When Mg3Pd (space group Pm-3m) is calculated with LAK, the c44 is 57.74 GPa and the Poisson's ratio νH in the Hill approximation is 0.304. We ran SevenNet-l3i5 (machine-learned potential) on ordered Al0.5In0.5GaO3 (space group P-3m1) and found that its c44 is 94.01 GPa, its Poisson's ratio νH in the Hill approximation is 0.339, its longitudinal wave velocity of the polycrystalline aggregate is 6.937 km/s, its speed of sound (shear waves, polycrystal) is 3.424 km/s and its elastic Debye temperature θD is 514.7 K. Experiment gives AgZn (Pm-3m) a C44 of 54.8 GPa (ultrasonic pulse-echo data of Matsuo 1980). When β′-AgZn (space group Pm-3m) is calculated with PBE, the c44 is 52.68 GPa and the Poisson's ratio νH in the Hill approximation is 0.391. When TiSi2C3 (space group I-4m2) is calculated with PET-OMat-S (machine-learned potential), the c44 is 43.31 GPa. When MgKAs (space group P63mc) is calculated with PET-OMat-S (machine-learned potential), the c44 is 6.79 GPa and the Poisson's ratio νH in the Hill approximation is 0.260. When ZnCa3O4 (space group P-6m2) is calculated with MACE-MPA-0 (machine-learned potential), the c44 is 57.97 GPa and the Poisson's ratio νH in the Hill approximation is 0.344. We ran PET-OMat-S+D3(BJ) (machine-learned potential) on HfZrSnSe6 (space group P3m1) and found that its c44 is 13.03 GPa. When InGaP2 (space group P3m1) is calculated with GFN1-xTB (tight binding), the c44 is 26.41 GPa, the Poisson's ratio νH in the Hill approximation is 0.300, the Vickers hardness HV from an empirical formula is 4.957 GPa, the longitudinal wave velocity of the polycrystalline aggregate is 5.203 km/s, the speed of sound (shear waves, polycrystal) is 2.781 km/s and the elastic Debye temperature θD is 320.1 K. Experimentally, Mg2CaSb2 (P-3m1) has a longitudinal speed of sound of 4.33 km/s (polycrystal) and a transverse speed of sound of 2.716 km/s (polycrystal). We ran MACE-MPA-0+D3(BJ) (machine-learned potential) on Mg2CaSb2 (space group P-3m1) and found that its c44 is 30.60 GPa, its Poisson's ratio νH in the Hill approximation is 0.243, its longitudinal wave velocity of the polycrystalline aggregate is 4.463 km/s, its speed of sound (shear waves, polycrystal) is 2.600 km/s and its elastic Debye temperature θD is 284.3 K. When Ta2LaNaO6 (space group P4/mmm) is calculated with SevenNet-l3i5 (machine-learned potential), the c44 is 31.08 GPa. When KLaHf2S6 (space group P4/mmm) is calculated with r2SCAN (remark: doubtful: the cell is unstable against strain in DFT), the c44 is 25.77 GPa, the Poisson's ratio νH in the Hill approximation is 0.297, the longitudinal wave velocity of the polycrystalline aggregate is 5.178 km/s, the speed of sound (shear waves, polycrystal) is 2.781 km/s and the elastic Debye temperature θD is 319.6 K. When In3P2Sb (space group I-4m2) is calculated with WC, the c44 is 32.54 GPa, the Poisson's ratio νH in the Hill approximation is 0.304, the Vickers hardness HV from an empirical formula is 3.915 GPa, the longitudinal wave velocity of the polycrystalline aggregate is 4.246 km/s, the speed of sound (shear waves, polycrystal) is 2.254 km/s and the elastic Debye temperature θD is 245.1 K.